First-principles data

MACE-MPA-0 (machine-learned potential) run on Hf3NbRu2 (I-4m2) finished: E_form = -0.40 eV per atom
r2SCAN+SOC run on GaCu2Rh (No. 123) finished: electronic density of states near the Fermi level (within about 0.2 eV) = 0.213 states/eV per atom, avg. Fermi velocity vF = 6.970 10⁵ m/s
HSE06 run on LaRh2B2N (I4/mmm) (remark: without LO-TO splitting) finished: top zone-centre optical mode = 1161 cm⁻¹
r2SCAN run on ordered In0.5Ga0.5N (No. 115), (100) in-plane biaxial strain of -2% finished: calculated band gap = 0.66 eV; vs experiment: In0.5Ga0.5N (alloy, wurtzite, P63mc): band gap = 1.75 eV (film, 295 K, optical absorption)
HSE06 run on SnCd2Se2S2 (No. 42) finished: calculated smallest direct gap = 2.270 eV
r2SCAN run on Cu3Se2 (No. 155) finished: resistivity ρ at 300 K = 105.7 uOhm cm
SOGGA run on Ga2Fe2YC (No. 123) finished: E_form = -0.43 eV per atom
r2SCAN run on ordered Zn0.5Hg0.5S (No. 31), (001) in-plane biaxial strain of -1.5% finished: calculated smallest direct gap = 0.894 eV
HSE06 run on Ga3SeS (No. 10) finished: V/N = 20.7 A^3/atom
r2SCAN run on RhIrMo2 (No. 123), (001) in-plane biaxial strain of +2.4% (remark: doubtful: differences from other cells or methods may come from unequal k-meshes, smearings or other settings) finished: lowest zone-centre optic mode frequency (negative when imaginary) = 114.2 cm⁻¹
HSE06 run on 3C-aluminium nitride, +0.75% [111] uniaxial strain finished: calculated smallest direct gap = 5.491 eV; vs experiment: AlN (F-43m): smallest direct gap = 5.93 eV (film, spectroscopic ellipsometry)
r2SCAN run on Mo2CSi (No. 194), with the lattice vectors of Ti2CSi finished: lowest zone-centre optic mode frequency (negative when imaginary) = 66.26 cm⁻¹
PBEsol run on Hf2CdCaO6 (No. 44) finished: calculated smallest direct gap = 2.838 eV
r2SCAN run on InBi2Se4Cl (No. 12) (remark: doubtful: it relaxed to a cell whose proportions differ from the given one's by over 8%) finished: direction-averaged optical dielectric constant = 9.400, n_avg (long-wavelength limit, mean over directions) = 3.066
LDA run on PbNa2I4 (No. 65), (001) in-plane biaxial strain of -2.4% finished: V/N = 34.0 A^3/atom
HSE12s run on ZrHf2CN2 (No. 156), +1.5% [11-20] uniaxial strain finished: electronic density of states near the Fermi level (within about 0.2 eV) = 0.226 states/eV per atom, strain energy per atom = 3.935 meV/atom, stress along the uniaxial loading direction (positive for tension) = 6.626 GPa
PBEsol run on AlNaAsH (No. 186), -1% [11-20] uniaxial strain finished: static k value = 11.0
OFR2 run on Li7Ni (No. 225), with the lattice vectors of NiAg7 finished: magnetic moment = 0.00 Bohr magnetons per atom
PBEsol+DMFT run on InTi4SiC2 (No. 187) finished: calculated band gap = 0.00 eV
PBEsol run on MoKCs2Br6 (No. 225), with the lattice vectors of Cs2KMoCl6 finished: magnetic moment = 0.30 Bohr magnetons per atom
PBEsol run on Zn2CaCs2Se3S (No. 8) finished: lowest zone-centre optic mode frequency (negative when imaginary) = 46.88 cm⁻¹, direction-averaged optical dielectric constant = 5.206, n_avg (long-wavelength limit, mean over directions) = 2.282
r2SCAN run on AuSr2As (No. 160) finished: lowest zone-centre optic mode frequency (negative when imaginary) = 52.26 cm⁻¹, orientation-averaged phonon thermal conductivity at 300 K = 0.898 W m⁻¹ K⁻¹, κL perpendicular to c at 300 K = 0.982 W m⁻¹ K⁻¹, lattice thermal conductivity κL along c at 300 K = 0.730 W m⁻¹ K⁻¹, Tr(κL)/3 at 300 K with zero isotopic mass variance = 0.898 W m⁻¹ K⁻¹
PET-MAD-S 1.6+D3(BJ) (machine-learned potential) run on HgK2Rb2P2 (No. 166) finished: V/N = 36.8 A^3/atom
HSE06 run on VTa2Si2Ge (No. 65) finished: E_form = -0.24 eV per atom